Simulation summary

Within PBE+D3(BJ), a sheet of Sb4S3SeTe2 (space group Pm) (1 layer) is found to have a calculated band gap of 0.72 eV.
Ge substituting for Sb (next to 4 Ga) in InGa2Al2Sb5 (space group R3m) (20% Ge) was studied in PBE, where its lattice constant a equals 4.386 Å, its lattice constant c equals 54.25 Å, its mean distance from the doped site to its 4 nearest neighbours equals 2.575 Å and its change in volume per atom equals -3.976 %.
Within PBE, the neutral point defect F_{i} in rhombohedral GaF3 (32 atoms/cell) is found to have a net spin moment of the cell of 1 μB and a largest spin moment on one atom of 0.632 μB.
Within MACE-MPA-0 (machine-learned potential), LaLuTaNbO8 (space group P2) is found to have an energy of formation of -3.34 eV/atom.
Within r2SCAN, the rhombohedral BaSrO2(11-20) surface (space group R-3m, no. 166) (9.6 Å thick) is found to have a surface energy of 1.08 J/m2.
the B20 MnSi(001) surface (space group P213, no. 198) (4.5 Å thick) was studied in PBEsol, where its work function equals 4.48 eV.
Within PBE, the neutral point defect Al_{Ga} (next to 4 As) in rhombohedral Ga2Al2As3Sb (space group R3m, no. 160) (pure-element reservoirs, 32-atom supercell) (remark: doubtful) is found to have a defect formation energy of -0.26 eV.
Within LDA, monoclinic In3GaTe2Se2 (space group C2, no. 5) (remark: doubtful: the gap is so narrow that the bands may be inverted) is found to have a mean electron mass of 0.44 m_e.
Within PBE, bismuth on the iridium site (site 1 of 2) in WIr3O8 (space group Immm) (1 out of 6) is found to have a density of states within about 0.4 eV of the Fermi level of 0.416 states/eV per atom.
Within MACE-MPA-0 (machine-learned potential), cubic Si7Ge (space group P-43m, no. 215) is found to have a shear modulus (Hill average) of 47.52 GPa, a Young's modulus (Hill average) of 119.8 GPa, an energy of mixing from Ge and Si in the Fd-3m structure of 7.311 meV/atom, a Poisson's ratio (Hill average) of 0.261, a Vickers hardness (empirical estimate) of 7.175 GPa and a longitudinal speed of sound in a polycrystal of 7.387 km/s.
the Pd(110) surface (12.5 Å thick) was studied in PBE, where its work function equals 4.83 eV. Experimentally, it has a work function of 5.07 eV ((110) face, from a review of measurements).
Within PBE, the orthorhombic SiO2(010) surface (space group Pna21, no. 33) (14.1 Å thick) (remark: doubtful: it includes the strain energy of another functional's geometry) is found to have a surface energy of 1.82 J/m2. Experiment gives SiO2 (amorphous) a mean surface energy of 0.26 J/m² (siloxane (Si-O-Si) surface).